[RPBE] Cu3CdTi4O12 (copper cadmium titanium oxide) (space group Im-3, No. 204): computed band gap = 0.6 eV
[optB86b-vdW] B2 TiCo (space group Pm-3m): elastic constant C33 = 248 GPa, elastic constant C44 = 64.8 GPa, elastic constant C66 = 64.8 GPa; vs measured: C44 = 68 GPa (rectangular parallelepiped resonance)